r²SCAN predicts that HfSnO4 [P21/c] has a calculated Eg (direct) of 3.326 eV.
GGA-PBEsol gives Li3PTeSe3 [Cm] an enthalpy of formation of -0.7 eV/atom.
r²SCAN predicts that Cu3Ag3Al2 [P-62m] (in the Au3Ag3Al2 lattice) has a mean nearest-neighbour distance of 2.737 Å and an average of the 12 shortest interatomic distances from the Cu site of 2.852 Å.
HSE predicts that BaSr5SO3Te2 [Cm] has a calculated electronic band gap of 2.0 eV.
G0W0+BSE predicts that Mg2SiO4 [P-3m1] (+1% equibiaxial strain in (0001)) has a n at 589 nm including e–h interaction of 1.667. Experiment gives unstrained Mg2SiO4 (olivine) a refractive index of 1.651 (at 589 nm, mean index).
PET-MAD-S 1.6 (machine-learned potential) gives Pb7S2SeTe4 [R3m] a lowest zone-center optical phonon frequency (negative if imaginary) of 19.28 1/cm.
GGA-PBEsol predicts that BaScGeF [P4/nmm] (+1% biaxial strain in the (110) plane) (remark: doubtful) has a mean electronic dielectric constant ε∞ of 9.274 and a directionally averaged long-wavelength refractive index of 3.045.
r2SCAN+D3(BJ) gives tetradymite-type Bi2Se2Te (remark: without LO-TO splitting) a highest optical phonon frequency at Γ of 172 1/cm. In experiments on Bi2Se2Te (R-3m), the highest zone-centre phonon is 159 cm⁻¹ (rhombohedral tetradymite-type, 300 K, polarised micro-Raman).
HSE gives Cs6B2S5O [Pm] (remark: doubtful: it includes the strain energy of another functional's geometry) a formation energy referenced to the P63/m phases of Cs3BO3 and Cs3BS3 of -1.091 meV atom⁻¹.
BEEF-vdW gives ordered In0.5Al0.5Zn [P4/mmm] (remark: doubtful) an average vF of 9.927 10⁵ m/s.
GGA-PBEsol predicts that K2TiH6 [P-62m] (in the K2HfH6 lattice) has a lowest zone-center optical phonon frequency (negative if imaginary) of 72.85 1/cm, a mean electronic dielectric constant ε∞ of 4.328, a directionally averaged long-wavelength refractive index of 2.080 and a ne − no of 0.447.
DFT-LDA gives BaCaCdO3 [Cmcm] (remark: doubtful: it includes the strain energy of another functional's geometry) an enthalpy of formation of -2.4 eV/atom.
r²SCAN gives K4SiGeP4 [I222] an enthalpy of formation of -0.6 eV/atom.
PET-MAD-S 1.6 (machine-learned potential) gives YLuV2Se8 [I-4] (+1.5% equibiaxial strain in (001)) a lowest zone-center optical phonon frequency (negative if imaginary) of 53.69 1/cm.
r²SCAN predicts that Heusler MnCo2Sb has a net magnetization of 1.5 μB per atom.
HISS+SOC predicts that NaLi2BiBr6 [R-3] (+2.25% biaxial strain in (0001), no Poisson relaxation) has a calculated Eg (direct) of 3.588 eV.
HSE gives Pb3GeSe4 [P4/mmm] a lowest zone-center optical phonon frequency (negative if imaginary) of -129.4 1/cm.
GGA-PBEsol predicts that Li2CaMgBrCl5 [P1] has a compression modulus of 32 GPa.
GGA-PBEsol gives NiB [I4_1/amd] a volume per atom of 8 Å³/atom. When NiB (Cmcm) is measured, the volume is 8.02 Å³/atom (diffraction).
PET-MAD-S 1.6 (machine-learned potential) predicts that Li3TaO4 [C2/m] (-3% equibiaxial strain in (001)) has a volume per atom of 9 Å³/atom. When unstrained Li3TaO4 (C2/c) is measured, the volume is 9.39 Å³/atom (diffraction).
rev-vdW-DF2 predicts that Sr2Ag4Ga2SnSi [C2] has a DOS within ~0.4 eV of EF of 0.407 states/eV per atom.
HSE gives Pb2SnS3 [Immm] a cell parameter a of 4.184 Å, a b of 5.922 Å, a cell parameter along the c axis of 12.56 Å, a ρ_calc of 6.717 g cm⁻³, a mean nearest-neighbour distance of 2.939 Å and a minimum first-shell distance around Pb of 2.962 Å.
evGW@r2SCAN gives BiSbSSe2 [P3m1] a calculated Eg (direct) of 0.707 eV.
GGA-PBEsol gives Zr6Al2GaN3 [C2/m] a compression modulus of 148 GPa.
PET-MAD-S 1.6 (machine-learned potential) predicts that ordered Al0.75Ga0.25N [P-43m] has a formation energy referenced to the F-43m phases of AlN and GaN of -2.697 meV atom⁻¹.
r²SCAN gives In2Al2SbAs3 [P-4m2] (-1.5% [001] uniaxial strain) (remark: without LO-TO splitting) a highest optical phonon frequency at Γ of 352 1/cm.
r²SCAN gives Sc3B4 [Immm] an enthalpy of formation of -0.7 eV/atom.
GGA-PBEsol gives Ga3AlPAs3 [Pmm2] (+1.5% uniaxial deformation along [010], cell otherwise fixed) (remark: doubtful) a static dielectric constant ε0 of 14.
GGA-PBEsol gives CaYC4 [Cmmm] (+3% uniaxial deformation along [001], cell otherwise fixed) a calculated electronic band gap of 0.0 eV.
DFT-LDA gives OsPSb [Pmn2_1] (in the OsAsSb lattice) a calculated Eg (direct) of 0.848 eV.
HSE predicts that ordered Sr0.8Ca0.2Te [I4/mmm] has a calculated electronic band gap of 2.5 eV.
GGA-PBEsol predicts that Sr2SnGaSi [Pm] has a DOS within ~0.2 eV of EF of 0.462 states/eV per atom, an arithmetic mean of the Voigt and Reuss shear moduli of 27.27 GPa, an E_VRH of 67.41 GPa, a νH of 0.236, a longitudinal wave speed cL in a polycrystal of 4.032 km s⁻¹ and a transverse sound velocity vt of the polycrystalline aggregate of 2.370 km s⁻¹.